According to r²SCAN, orthorhombic La4PtSe3 in Cmmm, no. 65 (under uniaxial strain of -1% in the [010] direction) has a first-shell Se bond distance (max.) of 3.152 Å and a mean ε_trans of 0.213 %.

According to GW (G0W0 from PBEsol), an ultrathin sheet of ScGeBiTe4 (biaxial in-plane strain ε = +1%) (remark: doubtful: the step to a band edge, which was taken from another method's bands, may not hold here) has a calculated smallest direct gap of 1.342 eV.

As measured, unstrained CsVCl3 (CsNiCl3 type, P63/mmc) has an ordered moment of 1.9 μB (single crystal, for V, extrapolated to 0 K). According to r²SCAN, hexagonal CsVCl3 in P63/mmc, no. 194 ((0001) plane strained biaxially by +0.5%) (remark: doubtful: the run may have ended in a false, metastable or unconverged electronic or spin state) has a maximum site-projected spin moment of 2.003 μ_B, an E(ε) − E(0) of 0.028 meV atom⁻¹ and a mean in-plane normal stress in the tension-positive convention of 0.191 GPa.

According to DFT-LDA, triclinic PdO2F2 in P-1, no. 2 ((100) plane strained biaxially by +1.6%) has a calculated band gap of 0.87 eV.

At the r2SCAN+D3(BJ) level, orthorhombic ZrNiAs in Cmcm, no. 63 ((001) biaxial strain, ε_∥ = +1.6%, ε_⊥ = 0) shows a calculated band gap of 0.00 eV.

In the lab, FeS (P-62c) shows a volume of 15.10 Å³/atom (diffraction). At the PET-OMat-S (machine-learned potential) level, hexagonal FeS in P63/mmc, no. 194 shows a cell volume per atom of 12.2 Å3/atom.

According to r²SCAN, InCu2Sb in P4/mmm (remark: doubtful: the cell is unstable against strain in DFT) has an elastic constant C11 of 83.39 GPa, an elastic constant C12 of 97.06 GPa, an elastic constant C13 of 48.64 GPa, an elastic constant C33 of 134.8 GPa and an elastic constant C44 of -4.53 GPa.

According to optPBE-vdW, rhombohedral Mn3Fe2Co2 in R3m, no. 160 has a DOS within ~0.2 eV of E_F of 1.525 states/eV per atom.

At the HSE level, tetragonal PuOs2Sn2 in I4/mmm, no. 139 (remark: doubtful: it relaxed to a cell whose proportions differ from the given one's by over 8%) shows a calculated band gap of 0.00 eV.

According to OFR2, cubic TiV4Cr in F-43m, no. 216 has a DOS within ~0.2 eV of E_F of 1.625 states/eV per atom.

According to PBEsol+D3(BJ), hexagonal La2AuHgSi2 in P-6m2, no. 187 (remark: doubtful: it includes the strain energy of another functional's geometry) has an enthalpy of formation of -0.72 eV per atom.

According to r²SCAN, cubic CoPt7 in Fm-3m, no. 225 (spins antiparallel between neighbouring (001) planes) has a cell volume per atom of 14.9 Å3/atom.

According to MS-B86bl, BaYCu2Ge2 in P-3m1 has an enthalpy of formation of -0.57 eV per atom.

According to r²SCAN, orthorhombic Co3Ni3GeSi5 in Pmm2, no. 25 ((001) plane strained biaxially by -1.5%) has a DOS within ~0.4 eV of E_F of 0.283 states/eV per atom, a spin polarisation of the electronic states near the Fermi level of -26.04 % and a maximum site-projected spin moment of 0.660 μ_B.

At the HSE level, tetragonal TiNi6As in P4/mmm, no. 123 (remark: doubtful: it includes the strain energy of another functional's geometry) shows an enthalpy of formation of -0.29 eV per atom.

At the GGA-PBEsol level, orthorhombic BeCd2SSe2 in Imm2, no. 44 shows a lowest Γ-point phonon frequency excluding acoustic modes (imaginary reported as negative) of 37.49 1/cm.